Compound	Space group	Case	Method	Remark	Result	observed
Mg4SSeTe2	Pm	at 1.5 GPa	GGA-PBE	-	theoretical smallest direct gap 1.982 eV	-
rutile titanium(IV) oxide	-	-1.5% biaxial strain in the (100) plane	PET-OMat-S (machine-learned potential)	-	energy relative to the unstrained cell 5.047 meV/atom; mean in-plane stress, positive in tension -4.982 GPa	-
ordered CuGa0.5In0.5O2	P-3m1	-	MACE-MPA-0 (machine-learned potential)	-	shear modulus (Hill average) 43.82 GPa; Young's modulus (Hill average) 118.1 GPa; elastic constant C11 176.9 GPa; elastic constant C12 83.61 GPa; elastic constant C13 87.25 GPa; elastic constant C33 336.9 GPa	-
iron thiophosphate	C2/m	-2.4% biaxial strain in the (001) plane	HSE	not the ground state	theoretical band gap 2.62 eV	-
potassium chromium manganese oxide (K2Cr2MnO7)	P21	-	PBE+U	-	volume 17.6 Å³ per atom	-
Cs2SrSiO4	P-3m1	-	PW91	-	volume 18.0 Å³ per atom	-
potassium bismuth chloride (K3BiCl6)	Fm-3m	-	r²SCAN	-	density 2.528 g/cm³; mean distance to the nearest neighbour 2.970 Å; lattice constant a 11.23 Å; mean distance from the Bi site to its 6 nearest neighbours 2.690 Å	-
dirhodium trisulfide	R-3c	at 6 GPa	PW91	-	theoretical smallest direct gap 0.631 eV	Rh2S3 (orthorhombic, Pbcn) at ambient pressure: band gap 0.8 eV (thermal gap)
copper chromium disulfide	P-3m1	-	GGA-PBE	-	volume 15.2 Å³ per atom	CuCrS2 (R3m): volume 16.35 Å³/atom (300 K, diffraction)
Al2O3	R3m	+0.75% uniaxial strain along [11-20]	GGA-PBE	-	mean transverse strain -0.249 %	-
iridium palladium nickel silicide (IrPd2Ni5Si8)	Pm	-	GGA-PBE	-	theoretical band gap 0.00 eV	-
Al4TeSeS2	P3m1	-	PBE+D3(BJ)	-	theoretical smallest direct gap 1.072 eV	-